Calculated properties

1T-TiSe2 (P-3m1, No. 164) by PBE+rVV10L → volume 21.7 Å³ per atom; vs measured: volume = 21.80 Å³/atom (diffraction)
PbSiCO (P3m1) by rev-vdW-DF2 → volume 14.6 Å³ per atom
orthorhombic ordered In0.2Ga0.8As (Imm2, No. 44) by SevenNet-l3i5 (machine-learned potential) → volume 24.9 Å³ per atom
monoclinic ordered MoS0.25Se1.75 (Pm, No. 6), -1.5% biaxial strain in the (001) plane by GFN1-xTB (tight binding) (remark: doubtful: it relaxed to a cell whose proportions differ from the given one's by over 8%) → volume 19.4 Å³ per atom
rutile ZnF2 by DFT-PBEsol → volume 11.6 Å³ per atom; vs measured: volume = 11.55 Å³/atom (diffraction)
NaCl-type ScBi by PET-MAD-S 1.6 (machine-learned potential) → volume 27.3 Å³ per atom
trigonal ordered Sc0.25In0.75N (P3m1, No. 156) by DFT-PBEsol → volume 15.1 Å³ per atom
orthorhombic W2SO9 (Cmmm, No. 65), at 6 GPa by BLYP → volume 13.5 Å³ per atom
hexagonal PrRu3B2 (P6/mmm, No. 191) by SevenNet-0 (machine-learned potential) → volume 13.7 Å³ per atom; vs measured: volume = 13.38 Å³/atom (diffraction)
orthorhombic B3NAs2 (Imm2, No. 44) by GFN1-xTB (tight binding) → volume 10.5 Å³ per atom
monoclinic ordered PbS0.375Se0.625 (Pm, No. 6), -0.8% biaxial strain in the (001) plane by rev-vdW-DF2 → volume 27.9 Å³ per atom
tetragonal Hf4CP4 (I4/mmm, No. 139) by DFT-PBEsol → volume 23.1 Å³ per atom
orthorhombic Mn2HgSn (Pmmm, No. 47), +1.5% biaxial strain in the (100) plane by DFT-PBE → volume 18.3 Å³ per atom
InBN2 (Cm) by DFT (LDA) → volume 11.1 Å³ per atom
rhombohedral MgInAlO4 (R3m, No. 160), at 3 GPa by MACE-MPA-0 (machine-learned potential) → volume 11.3 Å³ per atom
Ga3AsSb2 (Cc), P1 order by DFT-PBEsol → volume 26.6 Å³ per atom